Simulation summary

orthorhombic Ca4N2Se [#63], under 5 GPa pressure by HSE -> cell length a 3.651 Å, lattice parameter b 11.97 Å, c lattice constant 11.90 Å, density 3.414 g/cm³, average nearest-neighbour interatomic distance 2.438 Å, shortest N–X distance (X in the first shell) 2.330 Å
tetragonal Li2MgSiTe4 [#121] by r2SCAN-L (remark: doubtful) -> reciprocal of the direction-averaged inverse hole effective mass 1.083 m_0
orthorhombic SnSr3Te4 [#25], uniaxial [001] strain of +2% by GGA-PBEsol -> energy difference ΔE with respect to the unstrained lattice 1.658 meV atom⁻¹, tension-positive uniaxial stress 0.811 GPa
Sn2Ge5Se3Te4 [Cm], +2% biaxial strain in the (100) plane by GW (G0W0@r2SCAN) -> theoretical minimum direct band gap 0.217 eV
Ag8Zr [I4/mmm] by HSE12 -> volume 18.2 Å3/atom
tetragonal Ir3MoTi4 [#139] by PET-OMat-S (machine-learned potential) -> enthalpy of formation -0.80 eV per atom
tetragonal InCs2Br5 [#123], lattice parameters set to Cs2InCl5 values by GGA-PBEsol -> electron effective mass 0.38 m_0
HgAl2Po4 [I-4], +3% biaxial strain in the (001) plane by HSE -> theoretical band gap 0.80 eV
orthorhombic LaAuSbBi [#25], uniaxial [001] strain of -3% by MS2 -> average DOS within approximately ±0.2 eV of the Fermi level 0.361 states/eV per atom
Rh4Ni2In2BC [I4/mmm] by PET-OMat-S (machine-learned potential) -> volume 13.3 Å3/atom
monoclinic W3Zr3C5 [#8], (001) plane strained biaxially by +1% by vdW-DF-cx -> theoretical band gap 0.00 eV
rhombohedral ScSmP2 [#166] by WC -> net magnetization 1.29 μB/atom
B19 AuTi [#51] by r²SCAN -> average DOS within approximately ±0.2 eV of the Fermi level 0.758 states/eV per atom, average band velocity magnitude at E_F 3.623 10⁵ m/s, spin polarisation of the electronic states near the Fermi level 5.52 %, largest atomic spin magnetic moment 0.897 μ_B [measured: ordered moment 0.15 μB (orthorhombic Pmma, for Ti, neutron diffraction)]
cubic NbPbO3 [#221] by MACE-MPA-0 (machine-learned potential) (remark: without LO-TO splitting) -> top zone-centre optical mode 409 cm⁻¹
orthorhombic NiMn7 [#47] by r²SCAN (remark: doubtful) -> net magnetization 0.34 μB/atom
Fe5Pt3 [I4/mmm] by PBEsol+SOC -> net magnetization 1.86 μB/atom